Q: What does PBE0 give for a Cr atom occupying a W lattice site in ordered W0.5Mo0.5S2 (#164) (1 in 6) (remark: doubtful)?
A: The calculated largest spacing between adjacent energy levels near the Fermi level is 1.550 eV and the calculated highest occupied to lowest unoccupied eigenvalue gap is 1.550 eV.
As measured, undoped W0.5Mo0.5S2 (alloy, P63/mmc) has a band gap of 1.4 eV (photoluminescence at ambient conditions).

Task: estimate the PBEsol+D3 result for a neutral In-on-Ga antisite (site 4 of 4) in InGa4AlN6 (#8) (36-atom cell).
Answer: calculated largest spacing between adjacent energy levels near the Fermi level 1.608 eV and calculated highest occupied to lowest unoccupied eigenvalue gap 1.608 eV

Task: estimate the DFT-PBEsol result for SnSSe (#5).
Answer: calculated largest spacing between adjacent energy levels near the Fermi level 0.408 eV and calculated highest occupied to lowest unoccupied eigenvalue gap 0.408 eV
When SnSSe (alloy, P-3m1) is measured, the band gap is 1.59 eV (nanostructure, diffuse reflectance).

Q: What does HSE06@PBE give for Sn2Si3GeN8 (#6)?
A: The calculated largest spacing between adjacent energy levels near the Fermi level is 3.408 eV and the calculated highest occupied to lowest unoccupied eigenvalue gap is 3.408 eV.

Q: What does PBE0 give for a neutral Se vacancy in Tl3AsSe3 (R3m) (28-atom cell)?
A: The calculated largest spacing between adjacent energy levels near the Fermi level is 1.664 eV and the calculated highest occupied to lowest unoccupied eigenvalue gap is 1.664 eV.
When undoped Tl3AsSe3 (R3m) is measured, the band gap is 1.3 eV.

Q: What does DFT (LDA) give for Te substituting for S in In3GaSe3S (P3m1) (1 in 4)?
A: The calculated largest spacing between adjacent energy levels near the Fermi level is 0.272 eV and the calculated highest occupied to lowest unoccupied eigenvalue gap is 0.272 eV.

Q: What does HSE06+D3(BJ) give for a Zn atom occupying an Al lattice site (site 2 of 4) in Al4Te2SeS (#156) (1 in 16)?
A: The calculated largest spacing between adjacent energy levels near the Fermi level is 1.206 eV and the calculated highest occupied to lowest unoccupied eigenvalue gap is 0.000 eV.

Q: What does HSE06@PBE give for Hf3S5Se (#156)?
A: The calculated largest spacing between adjacent energy levels near the Fermi level is 1.272 eV and the calculated highest occupied to lowest unoccupied eigenvalue gap is 1.272 eV.
Experiment gives Hf3S5Se (alloy, P-3m1) a band gap of 1.73 eV (300 K, optical absorption edge).

Task: estimate the PBE0@PBE result for As substituting for P (site 2 of 6) in InGaP2 (Cm) (1 in 18).
Answer: calculated largest spacing between adjacent energy levels near the Fermi level 1.775 eV and calculated highest occupied to lowest unoccupied eigenvalue gap 1.775 eV
In the lab, undoped InGaP2 (alloy, F-43m) shows a band gap of 1.9 eV (295 K).

Task: estimate the DFT (LDA) result for NaLiCu2Se2 (P4mm).
Answer: calculated largest spacing between adjacent energy levels near the Fermi level 0.228 eV and calculated highest occupied to lowest unoccupied eigenvalue gap 0.228 eV

Q: What does optB88-vdW give for ZnGeN2 (#166)?
A: The calculated largest spacing between adjacent energy levels near the Fermi level is 0.767 eV and the calculated highest occupied to lowest unoccupied eigenvalue gap is 0.767 eV.
Measurements on ZnGeN2 (Pna21) find a band gap of 3.2 eV (powder, diffuse reflectance at room temperature).

Q: What does DFT-PBEsol give for a neutral missing O atom (next to 1 Ti) in tetragonal PbTiO3 (30-atom cell)?
A: The calculated largest spacing between adjacent energy levels near the Fermi level is 1.283 eV and the calculated highest occupied to lowest unoccupied eigenvalue gap is 0.196 eV.

Task: estimate the HSE06@PBE result for a neutral S vacancy (next to 3 Cd and 1 In) in a sheet of CdInAlS4 (28-atom cell).
Answer: calculated largest spacing between adjacent energy levels near the Fermi level 1.751 eV and calculated highest occupied to lowest unoccupied eigenvalue gap 1.751 eV

Task: estimate the revPBE result for α-quartz SiO2 (#154).
Answer: calculated largest spacing between adjacent energy levels near the Fermi level 6.072 eV and calculated highest occupied to lowest unoccupied eigenvalue gap 6.072 eV
When it is measured, the band gap is 9.0 eV (quartz, approximate).

Task: estimate the DFT-HSE06 result for a Sb atom occupying a Te lattice site in a sheet of InTe (1 in 18).
Answer: calculated largest spacing between adjacent energy levels near the Fermi level 1.180 eV, calculated highest occupied to lowest unoccupied eigenvalue gap 0.612 eV, total magnetic moment per cell 1 μB and maximum site-projected spin moment 0.256 μB

Task: estimate the WC result for ferroelectric orthorhombic HfO2.
Answer: calculated largest spacing between adjacent energy levels near the Fermi level 4.234 eV and calculated highest occupied to lowest unoccupied eigenvalue gap 4.234 eV
When HfO2 (phase not stated) is measured, the band gap is 5.9 eV.

Q: What does HSE06@PBE give for Ga2Al2SnO8 (#12)?
A: The calculated largest spacing between adjacent energy levels near the Fermi level is 4.238 eV and the calculated highest occupied to lowest unoccupied eigenvalue gap is 4.238 eV.

Task: estimate the r2SCAN+D3(BJ)-ATM result for a neutral missing Zn atom (site 1 of 4) in ordered Mg0.5Zn0.5O (#8) (32-atom cell).
Answer: calculated largest spacing between adjacent energy levels near the Fermi level 2.241 eV and calculated highest occupied to lowest unoccupied eigenvalue gap 0.186 eV
Experiment gives Mg0.5Zn0.5O (alloy) a band gap of 4.5 eV (film).

Q: What does PBEsol+D3(BJ) give for a C atom occupying an As lattice site in GaAs (#36) (under +1% of biaxial strain in the (10-10) plane, 1 in 16)?
A: The calculated largest spacing between adjacent energy levels near the Fermi level is 0.203 eV and the calculated highest occupied to lowest unoccupied eigenvalue gap is 0.000 eV.
Measurements on GaAs (phase not stated) find a band gap of 1.43 eV (low-temperature grown).

Task: estimate the DFT-PBEsol result for an Ag atom occupying a Cd lattice site in CdTe (#119) (under +0.75% of biaxial strain in the (001) plane, 1 in 16).
Answer: calculated largest spacing between adjacent energy levels near the Fermi level 0.526 eV and calculated highest occupied to lowest unoccupied eigenvalue gap 0.000 eV
Experimentally, undoped CdTe (F-43m) has a band gap of 1.44 eV (298 K).

Q: What does revPBE+D3(BJ) give for N substituting for O (next to 1 Cd and 3 In) in CdZnIn4O8 (F-43m) (6.25% N)?
A: The calculated largest spacing between adjacent energy levels near the Fermi level is 0.545 eV and the calculated highest occupied to lowest unoccupied eigenvalue gap is 0.000 eV.

Task: estimate the HSEsol result for ScBiAl2O6 (R3).
Answer: calculated largest spacing between adjacent energy levels near the Fermi level 4.112 eV and calculated highest occupied to lowest unoccupied eigenvalue gap 4.112 eV

Task: estimate the DFT (LDA) result for a neutral N vacancy (next to 1 Al, 1 Ga and 2 In) in InGaAlN3 (Cm) (36-atom cell).
Answer: calculated largest spacing between adjacent energy levels near the Fermi level 1.860 eV and calculated highest occupied to lowest unoccupied eigenvalue gap 0.000 eV

Q: What does rev-vdW-DF2 give for a Cl atom occupying a Te lattice site (site 1 of 2) in W4S3Se3Te2 (#156) (1 in 6)?
A: The calculated largest spacing between adjacent energy levels near the Fermi level is 0.203 eV and the calculated highest occupied to lowest unoccupied eigenvalue gap is 0.000 eV.